| Crystal | Symmetry | Case | Method | Remark | Computed smallest direct gap [eV] | measured |
|---|---|---|---|---|---|---|
| orthorhombic SrZrO₃ | Pnma | - | PBE | - | 3.759 | - |
| ordered Sn₀.₅Si₀.₅O₂ | P-42₁m | - | HSE06@PBE | - | 3.586 | - |
| SrCaOsH₆ | F-43m | - | r2SCAN | - | 2.925 | - |
| ordered GaTe₀.₅Se₀.₅ | Cm | two-dimensional structure, 3 layers | PBE+D3(BJ) | - | 1.051 | GaTe0.5Se0.5 (alloy, monoclinic, C2/m): band gap = 1.8 eV (nanostructure, photoluminescence) |
| CdMgO2 | R-3m | - | PBEsol | - | 1.810 | - |
| wurtzite Si₀.₅Ge₀.₅ | P6₃mc | (10-10) surface, 16.9 Å film, hydrogen-capped | PBE | - | 0.633 | - |
| GeSSe | P3m1 | sheet, 3 layers | HSE06 | - | 1.077 | - |
| ScInN2 | P4/mmm | (110) surface, 9.1 Å film | PBE0 | - | 2.285 | - |
| B20 RuSi | - | - | PBEsol | - | 0.314 | band gap = 0.31 eV (activated resistivity) |
| Si₅C₃Ge₂ | C2 | (100) surface, 7.6 Å film | RPBE | doubtful: the gap is so narrow that the bands may be crossed or inverted | 0.272 | - |
| In₂WO₆ | P4₂/mnm | (001) surface, 14.5 Å film | r2SCAN | - | 1.884 | - |
| NbNO | I4₁md | (100) surface, 3.9 Å film | PBE | - | 1.997 | NbNO (P21/c): band gap = 2.3 eV (film, 40 nm, (100) face, absorption edge from transmittance and reflectance) |